Simulation summary

Ti3Sn2B4 (titanium tin boride) (space group P-3m1) / DFT-r2SCAN / V/N 13 Å^3/atom
NdTbGaAlO6 (space group P-1) / DFT-r2SCAN / V/N 11 Å^3/atom
Cd4Se3S5 (space group R3) / DFT-r2SCAN / V/N 23 Å^3/atom
CuZn7Al7GeP8S8 (space group Cm) / r²SCANh / V/N 20 Å^3/atom
BaAg2SiTe4 (space group I-42m) / DFT-r2SCAN / V/N 32 Å^3/atom
baddeleyite-type tantalum oxide nitride / DFT-HSE06 / V/N 11 Å^3/atom; vs experimental value: volume 10.76 Å³/atom (diffraction)
Cs2KYH6 (cesium potassium yttrium hydride) (space group P2_1) / DFT-r2SCAN / V/N 21 Å^3/atom
HgMoTe2 (mercury molybdenum telluride) (space group P6_3/mmc) / r²SCAN+rVV10 / V/N 27 Å^3/atom